DFT results

When P substituting for O (next to 3 V) in monoclinic CaV$_2$O$_5$ (space group #11) (site fraction 1/20) is calculated with MS-B86bl, the net μ$_{spin}$ per cell is 0.999 μB and the largest local spin magnetic moment μ$_{spin}$ is 0.991 μB.
We ran PBEsol+SOC on the tetragonal La$_4$Y$_4$Sc(101) surface (space group #139) (9.1 Å thick film) and found that its electron work function is 3.05 eV.
We ran DFT-HSE06 on the orthorhombic ordered Mg$_{0.5}$Cd$_{0.5}$S(010) surface (space group #26) (7.0 Å thick film) and found that its computed band gap is 3.46 eV.
We ran DFT-PBEsol on Ca substituting for Ba in cubic BaCuAs (space group #198) (site fraction 1/16) and found that its substitution energy is 0.27 eV.
We ran GAM on a neutral Fe vacancy in monoclinic CaFeO$_2$Cl (space group #12) (vs. pure elements, 30 atoms/cell) (remark: not the ground state; doubtful: it includes the strain energy of another functional's geometry) and found that its energy of formation is 3.83 eV.
We ran HISS+SOC on the orthorhombic KCaClBr$_2$(100) surface (space group #63) (8.4 Å thick film) and found that its electron affinity is 2.01 eV.
When the monoclinic Mg$_2$Si$_3$O$_8$(110) surface (space group #12) (9.4 Å thick film) is calculated with DFT-PBEsol, the ionisation energy is 7.22 eV.
When Bi substituting for Sn in monoclinic Au$_7$AgIn$_2$Sn$_2$ (space group #12) (site fraction 1/4) is calculated with HSE12 (remark: doubtful), the average DOS within approximately ±0.4 eV of the Fermi level is 0.272 states/eV per atom.
When the monoclinic Ba$_3$Zn$_2$Ge$_4$(110) surface (space group #12) (8.2 Å thick film) is calculated with DFT-HSE06, the computed band gap is 0.00 eV.
When the tetragonal Ti$_5$NbCo$_4$(110) surface (space group #123) (8.3 Å thick film) is calculated with DFT-r2SCAN (remark: doubtful), the average DOS within approximately ±0.2 eV of the Fermi level is 0.653 states/eV per atom, the degree of spin polarisation around E$_F$ is 19.88 % and the largest local spin magnetic moment μ$_{spin}$ is 1.360 μB.
We ran AM05 on a neutral P vacancy (site 1 of 3) in rhombohedral ordered InP$_{0.375}$As$_{0.625}$ (space group #160) (supercell of 48 atoms) (remark: doubtful) and found that its net μ$_{spin}$ per cell is 0.455 μB and its largest local spin magnetic moment μ$_{spin}$ is 0.076 μB.
When the rhombohedral Sc$_2$Au$_4$ZnGa(11-20) surface (space group #166) (4.6 Å thick film) is calculated with DFT-HSE06, the computed band gap is 0.00 eV.
When a neutral Te interstitial in Co2PtTe4 (space group Fd-3m) (28-atom cell) is calculated with DFT-r2SCAN, the maximum displacement of a host atom from its unrelaxed position is 1.555 angstrom.
We ran DFT-HSE06 on the orthorhombic NaFeF$_3$(100) surface (space group #62) (11.3 Å thick film) and found that its specific surface energy is 0.46 J/m^2.
When triclinic Ga$_2$Al$_3$AsSb$_4$ (space group #1) is calculated with PBE0, the computed largest E$_g$ near the Fermi energy is 1.773 eV and the computed highest occupied to lowest unoccupied eigenvalue gap is 1.773 eV.
We ran DFT-r2SCAN on the rhombohedral Fe$_2$Co$_2$Al(0001) surface (space group #166) (8.3 Å thick film) and found that its electron work function is 4.08 eV.
When TaMoCo4Pt2 (space group Amm2) is calculated with DFT-r2SCAN, the average DOS within approximately ±0.4 eV of the Fermi level is 0.553 states/eV per atom, the degree of spin polarisation around E$_F$ is 8.49 % and the largest local spin magnetic moment μ$_{spin}$ is 1.231 μB.
We ran r²SCAN+rVV10 on a neutral Si-on-C antisite in hexagonal Zr$_4$C$_2$SiSn (space group #187) (supercell of 32 atoms) and found that its average DOS within approximately ±0.4 eV of the Fermi level is 0.358 states/eV per atom.
When the (11-20) surface of Cd2Zn2S3Te (space group R3m) (8.1 Å film) is calculated with DFT-PBEsol, the computed band gap is 1.60 eV.
We ran DFT-HSE06 on a neutral Pt-on-Ni antisite (site 1 of 3) in rhombohedral PtNi$_3$O$_6$ (space group #146) (vs. pure elements, 40 atoms/cell) (remark: doubtful: it includes the strain energy of another functional's geometry) and found that its energy of formation is 0.94 eV.
When Mo6CoRh (space group Pm-3) is calculated with DFT-HSE06, the average DOS within approximately ±0.4 eV of the Fermi level is 0.613 states/eV per atom, the degree of spin polarisation around E$_F$ is -6.02 % and the largest local spin magnetic moment μ$_{spin}$ is 2.248 μB.
When a neutral Ga vacancy in orthorhombic GaTaO$_4$ (space group #30) (supercell of 24 atoms) is calculated with r²SCAN+D3(BJ)-ATM, the computed largest E$_g$ near the Fermi energy is 2.943 eV and the computed highest occupied to lowest unoccupied eigenvalue gap is 0.438 eV. As measured, undoped GaTaO4 (P2/c) has a band gap of 4.61 eV (powder, diffuse reflectance).
We ran DFT-r2SCAN on Pb substituting for Ga (site 2 of 2) in InGaPAs (space group Cm) (25% Pb) and found that its lattice constant a is 13.70 angstrom, its cell parameter along the b axis is 4.190 angstrom, its cell length c is 7.250 angstrom, its ⟨d$_{NN}$⟩ (dopant site, 4-fold coordination) is 2.746 angstrom and its relative change in volume per atom is 5.513 %.
We ran DFT-r2SCAN on K substituting for Na (next to 3 As, 1 Li and 2 Na) in monoclinic Cs$_2$Na$_3$LiAs$_2$ (space group #6) (site fraction 1/12) and found that its substitution energy is 0.27 eV.
We ran AM05+U on orthorhombic BaEuCu$_2$Ga$_4$ (space group #38) and found that its average DOS within approximately ±0.4 eV of the Fermi level is 0.450 states/eV per atom, its degree of spin polarisation around E$_F$ is 0.21 % and its largest local spin magnetic moment μ$_{spin}$ is 6.770 μB.
When Cu substituting for Ir in tetragonal MgIrGe (space group #129) (site fraction 1/8) is calculated with DFT-r2SCAN, the average DOS within approximately ±0.4 eV of the Fermi level is 0.410 states/eV per atom.
We ran DFT-PBEsol on Mg substituting for In in tetragonal Th$_2$Pd$_2$In (space group #127) (site fraction 1/6) and found that its average DOS within approximately ±0.4 eV of the Fermi level is 0.728 states/eV per atom.
When a neutral F interstitial in CsHgAlF6 (space group P312) (27-atom cell, from the pure elements) is calculated with SevenNet-l3i5 (machine-learned potential), the energy of formation is -0.82 eV.
When monoclinic ZrTiTe$_2$Se$_2$ (space group #10) is calculated with MACE-MPA-0 (machine-learned potential) (remark: doubtful: it includes the strain energy of another functional's geometry), the formation energy is -1.03 eV per atom.
We ran PET-OMat-S (machine-learned potential) on a neutral Ni vacancy (site 1 of 2) in tetragonal Y$_4$RuNi$_3$ (space group #123) (vs. pure elements, 32 atoms/cell) and found that its energy of formation is 0.96 eV.
When C substituting for N in hexagonal Sc$_2$AlN (space group #194) (doped with 12.5% carbon) is calculated with DFT-PBEsol, the average DOS within approximately ±0.4 eV of the Fermi level is 0.600 states/eV per atom.
We ran HISS on the monoclinic La$_2$AlSi(010) surface (space group #11) (12.2 Å thick film) and found that its average DOS within approximately ±0.2 eV of the Fermi level is 0.428 states/eV per atom.